- Ba2V3O9 [P21], +1.5% uniaxial strain along [001]: r2SCAN+D3(BJ)-ATM mean atomic volume 15 Å3/atom [measured: unstrained Ba2V3O9 (P21): volume = 14.70 Å³/atom (diffraction)]
- Sn5SSe2Te2 [R3m]: PET-OMat-S (machine-learned potential) mean atomic volume 29 Å3/atom